Calculated properties

At the QSGW level, antifluorite Na2Se [Fm-3m] (structure relaxed with r2SCAN+rVV10) shows a calculated band gap of 5.11 eV.

At the revPBE+D3 level, zircon-type TbVO4 (remark: 4f levels left out) shows a calculated band gap of 2.95 eV.

At the r²SCAN0 level, phenacite-type Li2MoO4 shows a calculated band gap of 7.22 eV.

At the LC-ωPBE level, BaFe12O19 [P63/mmc] (r2SCAN+U relaxed structure) shows a calculated band gap of 7.95 eV.

According to vdW-DF3-opt2, Er3Al5O12 garnet (remark: 4f levels left out) has a calculated band gap of 4.72 eV.

In experiments on SrTa2O6 (Pnma), the band gap is 4.4 eV (orthorhombic). According to r²SCANh, alpha-SrTa2O6 (structure from r2SCAN relaxation) has a calculated band gap of 4.66 eV.

When RbCaF3 (Pm-3m) is measured, the band gap is 10.9 eV. According to PBE+D3, RbCaF3 [Pm-3m] has a calculated band gap of 6.54 eV.

According to rVV10, Ag2PdO2 [Immm] has a calculated band gap of 0.00 eV.

When CuP2 (P21/c) is measured, the band gap is 1.55 eV (optical absorption edge at room temperature). At the r²SCANh level, CuP2 [P21/c] (structure from r2SCAN relaxation) shows a calculated band gap of 1.52 eV.

Experiment gives Ga4SnSe7 (Pc) a band gap of 2.55 eV. According to CAM-B3LYP, Ga4SnSe7 [Pc] (structure relaxed with r2SCAN+rVV10) has a calculated band gap of 5.15 eV.

When CoTa2O6 (P42/mnm) is measured, the band gap is 3.22 eV (trirutile, powder, UV-Vis diffuse reflectance). According to HSE06+D3, trirutile CoTa2O6 (remark: D3 may have made this false) has a calculated band gap of 3.93 eV.

At the rev-vdW-DF2 level, NaAlGe [P4/nmm] shows a calculated band gap of 0.00 eV.

According to PBEsol+DMFT at 600 K, paramagnetic, BaMnO3 [P63mc] (on the r2SCAN+U structure) has a calculated band gap of 1.50 eV.

When Li4GeS4 (Pnma) is measured, the band gap is 4.13 eV (orthorhombic). According to B3LYP, thio-LISICON Li4GeS4 has a calculated band gap of 3.96 eV.

As measured, AgFeSe2 (I-42d) has a band gap of 0.23 eV (chalcopyrite). According to HSEsol, chalcopyrite AgFeSe2 has a calculated band gap of 1.57 eV.

Measurements on CdFe2O4 (Fd-3m) find a band gap of 2.3 eV. At the HSE06 level, spinel CdFe2O4 (r2SCAN+U relaxed structure) shows a calculated band gap of 3.39 eV.

When SrIn2O4 (Pnma) is measured, the band gap is 3.8 eV (orthorhombic, powder, UV-vis diffuse reflectance). According to an optimally tuned hybrid with spin-orbit coupling, SrIn2O4 [Pnma] (structure from r2SCAN relaxation) has a calculated band gap of 4.05 eV.

When CeO2 (Fm-3m) is measured, the band gap is 3.2 eV (cubic). At the HSE06, changed by as much as spin-orbit coupling changes the semilocal one level, fluorite CeO2 (structure from r2SCAN relaxation) shows a calculated band gap of 3.45 eV.

Experimentally, K2Hg3Sn2S8 (Aea2) has a band gap of 2.39 eV (α, orthorhombic). At the PBEsol-1/2 level, alpha-K2Hg3Sn2S8 (structure relaxed with r2SCAN+rVV10) shows a calculated band gap of 2.27 eV.

Measurements on PbS (Fm-3m) find a band gap of 0.41 eV (cubic, 298 K). At the LAK level, galena (PbS) [Fm-3m] shows a calculated band gap of 1.25 eV.

According to r²SCAN0, wulfenite (PbMoO4) (structure from r2SCAN relaxation) has a calculated band gap of 4.69 eV.

When Bi2Mo3O12 (P21/c) is measured, the band gap is 2.88 eV. According to HSE06, alpha-Bi2Mo3O12 (structure from r2SCAN relaxation) has a calculated band gap of 3.69 eV.

In the lab, Pb2(VO)3(SeO3)5 (orthorhombic) shows a band gap of 3.14 eV. At the B3LYP level, Pb2(VO)3(SeO3)5 [Pnma] (r2SCAN+U relaxed structure) shows a calculated band gap of 4.03 eV.

When KI (Fm-3m) is measured, the band gap is 6.2 eV (B1 (NaCl-type)). At the LC-ωPBE level, KI [Fm-3m] (on the r2SCAN+rVV10 structure) shows a calculated band gap of 9.89 eV.